Simulation summary

WMoGeSi3 (Amm2)
functional: PET-MAD-S 1.6 (machine-learned potential)
lowest Γ-point phonon frequency excluding acoustic modes (imaginary reported as negative): 183.3 cm-1

fluorite-type ScH<sub>2</sub>(1 1 0) surface, slab thickness = 10.0 Å
functional: PBEsol
work function φ: 2.26 eV

IrWO<sub>4</sub> (I4<sub>1</sub>md), neutral iridium vacancy (V<sub>Ir</sub>), pure-element reservoirs, 24-atom supercell
functional: PBE
ΔE<sub>f</sub>: -2.33 eV

W3Se5S, sheet
functional: Stillinger-Weber (force field)
remark: doubtful: the cell and its end members may not have kept one structure
mixing enthalpy ΔH<sub>mix</sub> with respect to WSe<sub>2</sub> and WS<sub>2</sub> in the same 2D structure: 4.841 meV per atom

ordered AlP<sub>0.25</sub>As<sub>0.25</sub>Sb<sub>0.5</sub>(0 1 0) surface (Cm), slab thickness = 8.3 Å
functional: LDA
calculated smallest direct gap: 1.220 eV

B2 CuSc
functional: PBE
lattice parameter a: 3.259 Å
measured: a = 3.256 Å (diffraction)

AlYO<sub>3</sub> (R32)
functional: PBEsol
calculated band gap: 4.13 eV

TaSi<sub>2</sub>, slab model of the (0001) surface, ~9 Å thick
functional: PW91
density of states within about 0.2 eV of the Fermi energy: 0.770 states/eV per atom

Bi<sub>3</sub>NiPt<sub>2</sub>Lu<sub>3</sub> (Imm2)
functional: PET-OMat-S+D3(BJ) (machine-learned potential)
Voigt–Reuss–Hill shear modulus: 51.18 GPa
E<sub>Hill</sub>: 131.6 GPa
ν<sub>VRH</sub>: 0.285
aggregate compressional wave velocity V<sub>P</sub>: 3.634 km/s
polycrystalline shear wave velocity: 1.991 km/s
Debye temperature Θ<sub>D</sub> from the average sound velocity: 232.8 K

CdBeSSe(11-20) surface (R3m), slab thickness = 5.8 Å
functional: PBE+D3(BJ)
ionisation energy: 5.98 eV

Sb<sub>3</sub>AsSe<sub>3</sub> (R3m), sulfur dopant on an arsenic site (S<sub>As</sub>), 1-in-4 replacement
functional: PBEsol
remark: doubtful: the moment doesn't fit the electron count, so bands are partly filled on this k-mesh
total spin moment per cell: 0.749 μ_B
maximum spin magnetic moment on a single atom: 0.081 μ_B

D022 Al<sub>3</sub>Ti(1 0 0) surface (I4/mmm), slab thickness = 3.8 Å
functional: RPBE
remark: doubtful: it includes the strain energy of another functional's geometry
surface energy: 1.62 J m-2

ordered In<sub>0.5</sub>Ga<sub>0.5</sub>Se (R3m), 2D sheet, 2 layers thick
functional: PET-MAD-S 1.6+D3(BJ) (machine-learned potential)
energy of cleavage: 0.30 J m-2

3R-InCuO<sub>2</sub>(11-20) surface, slab thickness = 5.0 Å
functional: PBEsol
ionisation energy: 4.66 eV

wurtzite GaSb(11-20) surface, slab thickness = 4.4 Å
functional: PBE
electron affinity: 3.76 eV
measured: GaSb (zinc blende, F-43m): electron affinity = 4.06 eV

Li2Sn5 (P4/mbm), (100) surface, 15.3 Å film
functional: PBE+D3(BJ)
density of states within about 0.2 eV of the Fermi energy: 0.421 states/eV per atom

SnSi<sub>2</sub>Ge<sub>3</sub> (P3m1), neutral silicon vacancy (V<sub>Si</sub>) (site 2 of 2), pure-element reservoirs, 24-atom supercell
functional: r2SCAN
remark: doubtful: it includes the strain energy of another functional's geometry
ΔE<sub>f</sub>: 2.57 eV

PtCuAsS2 (Cmc21), neutral S vacancy (next to 2 Cu and 2 Pt), 30-atom cell
functional: PBEsol
remark: doubtful: the average over energy may be far from the value at the Fermi level itself, and can even change the other way
density of states within about 0.4 eV of the Fermi energy: 0.232 states/eV per atom

tetragonal ZrOS (P4/nmm), (100) surface, 3.6 Å film
functional: PBE
electron affinity: 4.36 eV

Si<sub>4</sub>GeC<sub>3</sub> (P-43m)
functional: rSCAN
atomic volume: 12.7 Å3/atom

Cd<sub>2</sub>Sb<sub>2</sub>Te<sub>5</sub> (P-3m1)
functional: LDA
calculated ε(lowest unoccupied) − ε(highest occupied): 0.000 eV

ordered AlP<sub>0.75</sub>As<sub>0.25</sub> (R3m), selenium dopant on a phosphorus site (Se<sub>P</sub>) (site 2 of 3), 1-in-12 replacement
functional: MACE-MPA-0 (machine-learned potential)
substitutional energy: 0.08 eV

Sb<sub>2</sub>S<sub>3</sub>, 2D sheet, in-plane strain ε<sub>xx</sub> = ε<sub>yy</sub> = -0.5%
functional: PBEsol
ionisation energy: 5.77 eV

monoclinic TaLaO<sub>4</sub>(0 0 1) surface, slab thickness = 7.6 Å
functional: r2SCAN
ionisation energy: 5.87 eV

Ti<sub>2</sub>CN(10-10) surface (R-3m), slab thickness = 5.2 Å
functional: PBEsol
work function φ: 3.98 eV

wurtzite AlAs, neutral aluminum self-interstitial (Al<sub>i</sub>), As-rich limit, 36-atom supercell
functional: PBE
remark: doubtful: it includes the strain energy of another functional's geometry
ΔE<sub>f</sub>: 4.08 eV

rocksalt TiC, phosphorus dopant on a carbon site (P<sub>C</sub>), 1-in-16 replacement
functional: PBEsol
lattice parameter a: 4.343 Å
avg. dopant–NN distance (6 neighbors): 2.293 Å
relative change in volume per atom: 3.087 %

Mg2ZnO3 (Immm)
functional: PBE
atomic volume: 9.8 Å3/atom

L12 ScIr3 (Pm-3m), (111) surface, 9.0 Å film
functional: PBE
calculated band gap: 0.00 eV

Li2O (R-3m), N substituting for O, under +2% of biaxial strain in the (111) plane, 25% N
functional: r2SCAN
lattice parameter a: 3.291 Å
c: 8.081 Å
avg. dopant–NN distance (8 neighbors): 2.044 Å
relative change in volume per atom: 3.218 %

Au5Sb (R32), Bi substituting for Sb, 1 in 4
functional: LDA
density of states within about 0.4 eV of the Fermi energy: 0.289 states/eV per atom

Ag<sub>2</sub>Li (P-3m1)
functional: vdW-DF-cx
density of states within about 0.4 eV of the Fermi energy: 0.276 states/eV per atom